DFT results

formula  symmetry  case  theory  remark  result  measured
ZrMoSnS6  Cm  -  r²SCAN+D3(BJ)  -  average nearest-neighbor distance at the 6-coordinate Mo site 2.439 angstrom  -
Hf3Si3N8  C2  -  PET-OMAD-S+D3(BJ) (machine-learned potential)  without LO-TO splitting  highest-frequency Γ mode without LO–TO splitting 949 1/cm  -
hcp Al  P63/mmc  -  GGA-PBEsol  -  volume per atom 16 Å³/atom  Al (Fm-3m): volume 16.60 Å³/atom (diffraction)
ZnWO4  P2/c  -2% biaxial strain in the (010) plane  GAM  -  average electron effective mass 1.24 m_0  -
GeAsS3  C2/m  -  GW (G0W0 from PBE)  -  computed min. direct gap 2.440 eV; 50th-percentile optical transition energy 4.967 eV  -
Sr2LaFe3O9  P-3m1  +0.5% biaxial strain in the (0001) plane  r²SCAN  -  cell parameter a 5.476 angstrom; unit cell dimension c 6.650 angstrom; crystal density 6.016 g cm⁻³; mean nearest-neighbor separation 2.086 angstrom; min. Fe–1NN distance 1.924 angstrom; distance from iron to the furthest atom in its first coordination sphere 1.936 angstrom  -
Zn2In2As2SeS  Pm  +2.25% shear strain between [100] and [010]  PBE0  -  computed min. direct gap 1.517 eV; 50th-percentile optical transition energy 5.851 eV  -
Cd2GeSiN4  I-42m  +3% biaxial strain in the (001) plane, other dimensions held  r²SCAN  -  average electron effective mass 0.13 m_0  -